[r²SCAN] Bi2Pd2Te5 in P-3m1: volume = 27 Å³/atom
[r2SCAN+rVV10] Li3Zn2Co3O8 in R-3m: volume = 8 Å³/atom
[r²SCAN] PdSrZn2 in Cmcm: volume = 22 Å³/atom
[r²SCAN] MoTcRh2 in I4/mmm: volume = 14 Å³/atom
[PBEsol] ClNbO4 in P21: volume = 15 Å³/atom
[r²SCAN] Mo3Re in R-3m: volume = 15 Å³/atom
[r²SCAN] Li5NbO9Si2 in P1: volume = 11 Å³/atom
[r²SCAN] ScRh3H2 in R3m: volume = 11 Å³/atom
[r2SCAN+rVV10] I6Rb2SbTl in I4/m: volume = 46 Å³/atom
[r2SCAN+rVV10] monoclinic Li2O3Zr in C2/c: volume = 10 Å³/atom
[r²SCAN] MgN2Nb in R-3m: volume = 10 Å³/atom
[r²SCAN] LiGa2Te2Cl3 in Imm2: volume = 29 Å³/atom
[HSE06+D3] 1T-PtSe2: volume = 19 Å³/atom; vs observed: volume = 20.18 Å³/atom (diffraction)
[r²SCAN] As2CaPt2Zr in P63/mmc: volume = 20 Å³/atom
[r²SCAN] CsI3Sr in Pm-3m: volume = 53 Å³/atom
[r²SCAN] RbYCdSe3 in Cmcm: volume = 30 Å³/atom